Simulation summary

1. CuAl3 (space group P4/mmm): GGA-PBEsol in-plane ρλ product 6.565 10⁻¹⁶ Ω m², bulk resistivity × MFP, c direction 8.546 10⁻¹⁶ Ω m²
2. CdZnTe2 (space group Cm), +3% biaxial strain in the (001) plane: r²SCAN m_e* 0.10 mₑ
3. Y3InGa2N6 (space group P3m1): GGA-PBEsol E_form -0.9 eV/atom
4. WMoSe4, sheet, -2% biaxial strain in its plane: SCAN (remark: doubtful) m_e* 0.66 mₑ
5. B1 BaS, -1% uniaxial strain along [001]: GGA-PBE low-frequency dielectric constant 15; vs measured: unstrained BaS (Fm-3m): static permittivity 11.3
6. K2TaSbO6 (space group P4/mmm): SCAN m_e* 0.25 mₑ
7. CsO3Cl (space group Pmn21): HSE06@PBE calculated E_g (direct) 6.971 eV
8. LiOsGe2O6 (space group Fm-3m), on the lattice of LiOsPb2O6: r²SCAN calculated energy gap 0.0 eV
9. Nb2O5 (space group I4/mmm): r²SCAN crystallographic density D_x 3.347 g/cc, average nearest-neighbor distance 1.908 Å, unit-cell edge length a 5.240 Å, lattice parameter c 9.605 Å, mean Nb-site bond distance (CN = 5) 1.915 Å; vs measured: Nb2O5 (phase not stated): density 4.47 g/cm³ (given as specific gravity)
10. Pd2Ni2GeSi3 (space group Pm), +1% biaxial strain in the (001) plane, other dimensions held: BLYP electronic DOS in a window of about ±0.2 eV centered on the Fermi energy 0.322 states/eV per atom
11. Mg3CdO4 (space group Pm-3m), at 4.5 GPa: HSE06@PBE calculated E_g (direct) 5.022 eV
12. MoCrS2Se2 (space group P3m1), -1.2% biaxial strain in the (0001) plane: GW (G0W0 from PBEsol) calculated energy gap 0.9 eV
13. Pb2Sn8Se5Te5 (space group Cm), -2.4% biaxial strain in the (001) plane: r²SCAN energy relative to the unstrained structure 6.391 meV/atom, mean biaxial stress (tension positive) -1.448 GPa
14. HfTi3O8 (space group P-4m2): GFN1-xTB (tight binding) atomic volume 11 Å³/atom
15. In4P3As (space group Cm): GW (G0W0 from PBE) calculated energy gap 0.9 eV
16. SnSi5Ge6 (space group Pm), -0.8% uniaxial strain along [100]: r²SCAN atomic volume 22 Å³/atom
17. RuCuZn4 (space group P6/mmm): GGA-PBE electronic DOS in a window of about ±0.2 eV centered on the Fermi energy 0.429 states/eV per atom
18. WTaP2I2 (space group P-6m2): DFT-LDA calculated energy gap 0.0 eV
19. CaLaAuSi3 (space group Amm2), -2.25% biaxial strain in the (001) plane: CHGNet 0.3.0 (machine-learned potential) atomic volume 22 Å³/atom
20. MgZnO2 (space group P3m1): GGA-PBE total energy with respect to the C2/m structure -36.99 meV/atom
21. ω-Zr (space group P6/mmm): GGA-PBEsol electronic DOS in a window of about ±0.2 eV centered on the Fermi energy 0.953 states/eV per atom, average Fermi velocity 3.347 10⁵ m/s
22. Ga2AlPAs2 (space group Cm), -2% biaxial strain in the (001) plane: GGA-PBEsol harmonic average of the effective mass of holes over crystal directions 0.185 mₑ, energy relative to the unstrained structure 8.091 meV/atom, mean biaxial stress (tension positive) -2.938 GPa
23. SnGe3S2Se2 (space group Pm): rev-vdW-DF2 m_e* 0.23 mₑ
24. In2AlP2As (space group P3m1), on the lattice of In2AlP2Sb: GGA-PBE (remark: doubtful: the gap is so narrow that the bands may be crossed or inverted) calculated energy gap 0.0 eV
25. phenacite-type Ge3N4: r²SCAN (remark: without LO-TO splitting) maximum zone-center phonon frequency (no LO-TO splitting) 916 cm-1; vs measured: Ge3N4 (Fd-3m): highest zone-centre phonon 854 cm⁻¹ (polycrystal, Raman)
26. WN (space group P63mc): DFT-LDA incompressibility 335 GPa; vs measured: WN (P-6m2): bulk modulus 342 GPa (powder, hydrostatic volume compression)
27. HgZnTe2 (space group C2/m): PET-OMAD-S+D3(BJ) (machine-learned potential) atomic volume 28 Å³/atom
28. RhCu (space group Pm-3m): GGA-PBEsol (remark: doubtful: differences from other cells or methods may come from unequal k-meshes, smearings or other settings) net magnetization 0.2 μB/atom
29. ZrWS4 (space group P-6m2): PBE+D3(BJ) (remark: doubtful) electronic DOS in a window of about ±0.2 eV centered on the Fermi energy 0.180 states/eV per atom
30. GeO2 (space group Cc): vdW-DF-cx atomic volume 16 Å³/atom; vs measured: GeO2 (P42/mnm): volume 9.26 Å³/atom (diffraction)
31. Si4C3 (space group R-3m): SevenNet-0 (machine-learned potential) atomic volume 12 Å³/atom
32. TiNiSi-type MnNiGe: GGA-PBE calculated E_CBM − E_VBM over the mesh k-points only (may exceed the true E_g, taken as 0 if below 0.1 eV) 0.00 eV